DFT results

tetragonal Cu2 Pd1 Pt5 (I4/mmm) by DFT-HSE06 → density of states within about 0.4 eV of the Fermi level 0.825 states/eV per atom, highest zone-centre vibration of the computed cell 224.8 cm⁻¹, energy of mixing from Pt3Cu and Pd3Cu in the P4/mmm structure -12.58 meV/atom
orthorhombic Ni5 Sn1 (Cmmm) by r²SCAN-L (remark: doubtful: the cells may be in different spin or electronic states, so their differences needn't come from the stated change) → density of states within about 0.4 eV of the Fermi level 1.432 states/eV per atom
tetragonal N6 Ti1 W1 Zr4 (P4mm) by DFT-HSE06 → density of states within about 0.4 eV of the Fermi level 0.358 states/eV per atom
monoclinic Nb2 S4 Se4 Ti1 Zr1 (C2/m) by optB88-vdW → density of states within about 0.4 eV of the Fermi level 0.512 states/eV per atom
monoclinic Ca3 Cu2 Fe1 O6 (C2/m) by r²SCAN+rVV10 → density of states within about 0.4 eV of the Fermi level 0.137 states/eV per atom, spin polarisation near the Fermi level -14.10 %, largest spin moment on one atom 2.792 μB, energy of mixing from CaCuO2 and CaFeO2 in the P4/mmm structure -34.43 meV/atom
monoclinic Au1 Bi3 Sn2 (Cc) by DFT (LDA) → density of states within about 0.4 eV of the Fermi level 0.277 states/eV per atom
trigonal S5 Te3 V3 Zr1 (P3m1) by DFT-r2SCAN → density of states within about 0.4 eV of the Fermi level 0.603 states/eV per atom, spin polarisation near the Fermi level 69.75 %, largest spin moment on one atom 1.385 μB
monoclinic Co2 Ni1 P6 Si3 (C2), (010) in-plane biaxial strain of +2.4% by DFT-PBEsol → density of states within about 0.4 eV of the Fermi level 0.486 states/eV per atom, energy relative to the unstrained cell 8.023 meV/atom, mean in-plane stress, positive in tension 3.388 GPa
cubic V (Pm-3n) by LDA (VWN) → density of states within about 0.4 eV of the Fermi level 1.463 states/eV per atom
tetragonal Cu2 In1 Ni1 Sn8 (I4/mmm) by optB86b-vdW → density of states within about 0.4 eV of the Fermi level 0.478 states/eV per atom
orthorhombic Nb1 Pt2 Rh2 V1 Zn2 (C222) by DFT-r2SCAN → density of states within about 0.4 eV of the Fermi level 0.460 states/eV per atom, spin polarisation near the Fermi level 25.18 %, highest zone-centre vibration of the computed cell 260.2 cm⁻¹, largest spin moment on one atom 1.128 μB, energy of mixing from NbRhPtZn and VRhPtZn in the I-4m2 structure -0.944 meV/atom
Fe2AlB2 (Cmmm) by OFR2 → density of states within about 0.4 eV of the Fermi level 0.328 states/eV per atom, spin polarisation near the Fermi level -0.19 %, largest spin moment on one atom 1.412 μB [measured: ordered moment = 1.22 μB (for Fe, 5 K, SQUID saturation magnetization per Fe atom)]